Simulation summary

ZrCu2Ga [Fm-3m] was studied in RPA@r²SCAN, where its energy of formation equals -0.3 eV per atom.
Within HSE06, trigonal BaCaAu2Ag2 [#164] is found to have an energy of formation of -0.5 eV per atom.
Within PBEsol, orthorhombic Cu3SbTe2S2 [#35] is found to have an energy of formation of -0.1 eV per atom.
CaRuZn [Imma] was studied in HSE06, where its energy of formation equals -0.2 eV per atom.
elpasolite Cs2KScCl6 [#225] was studied in HSE06 (remark: doubtful: it includes the strain energy of another functional's geometry), where its energy of formation equals -2.2 eV per atom.
Cs2HgSiSe4 [I-42m] was studied in PET-OMat-S (machine-learned potential), where its energy of formation equals -0.8 eV per atom.
Zn2Al2O5 [Ima2] was studied in r²SCAN+D3(BJ), where its energy of formation equals -2.5 eV per atom.
Within PBEsol+D3(BJ), rhombohedral CaZn3Se4 [#160] (remark: doubtful: it includes the strain energy of another functional's geometry) is found to have an energy of formation of -0.8 eV per atom.
Within PET-OMAD-S (machine-learned potential), trigonal B2NP [#156] is found to have an energy of formation of -0.4 eV per atom.
Within LDA, monoclinic Ga2In2As2PSb [#3] (remark: doubtful: it includes the strain energy of another functional's geometry) is found to have an energy of formation of -0.2 eV per atom.
Within PBEsol, hexagonal Ta3Nb2N5 [#187] is found to have an energy of formation of -1.3 eV per atom.
AlB2-type tantalum diboride [#191] was studied in r2SCAN, where its energy of formation equals -0.7 eV per atom. Experiment gives it a formation enthalpy of -50.2 kcal/mol.
Within WC, orthorhombic SnSiO4 [#20] (remark: doubtful: it includes the strain energy of another functional's geometry) is found to have an energy of formation of -2.0 eV per atom.
Within LDA, Cu3SbSe4 [P-43m] is found to have an energy of formation of -0.1 eV per atom. In the lab, Cu3SbSe4 (I-42m) shows a formation enthalpy of -178.6 kJ/mol (powder, 298 K, EMF).
Within r²SCAN+rVV10, rhombohedral Mg5STe4 [#160] is found to have an energy of formation of -1.1 eV per atom.
Within PBEsol, orthorhombic Ga3AlP3As [#38] is found to have an energy of formation of -0.4 eV per atom.